{"compound": "orthorhombic YFeO3", "space_group": "Pnma", "method": "PBE0", "electronic permittivity": 4.92}
{"compound": "Ag6Mo10O33", "space_group": "P-1", "method": "r2SCAN+D4", "lattice constant a [Å]": 7.506, "lattice constant b [Å]": 8.104, "lattice constant c [Å]": 11.226, "cell angle α [degrees]": 83.81, "cell angle β [degrees]": 77.31, "cell angle γ [degrees]": 74.68}
{"compound": "ZnSc2S4", "space_group": "Fd-3m", "method": "LAK", "energy of formation [eV per atom]": -1.87}
{"compound": "eitelite Na2Mg(CO3)2", "method": "RPBE", "isotropic shear modulus [GPa]": 27.1, "isotropic Young's modulus [GPa]": 68.3, "isotropic Poisson's ratio": 0.261, "elastic constant C11 [GPa]": 140, "elastic constant C12 [GPa]": 36.2, "elastic constant C13 [GPa]": 11.0}
{"compound": "hexagonal La3CuGeSe7", "space_group": "P63", "system": "structure relaxed with r2SCAN+rVV10", "method": "an optimally tuned hybrid with spin-orbit coupling", "calculated least direct gap [eV]": 2.42, "experiment": "band gap 2.0 eV (hexagonal, approximate value)"}
{"compound": "Au", "space_group": "Fm-3m", "method": "rev-vdW-DF2", "elastic constant C33 [GPa]": 168, "elastic constant C44 [GPa]": 29.9, "elastic constant C66 [GPa]": 29.9, "experiment": "C44 42 GPa (cubic, single crystal, 296.5 K)"}
{"compound": "monoclinic KEuSiS4", "space_group": "P21", "method": "DFT (r2SCAN)", "calculated band gap [eV]": 0.06, "experiment": "band gap 1.72 eV"}
{"compound": "α-Al2O3", "space_group": "R-3c", "method": "DFT (PBE)", "lattice constant a [Å]": 4.807, "lattice constant c [Å]": 13.118, "experiment": "a = 4.759, c = 12.99 Å (corundum, powder XRD)"}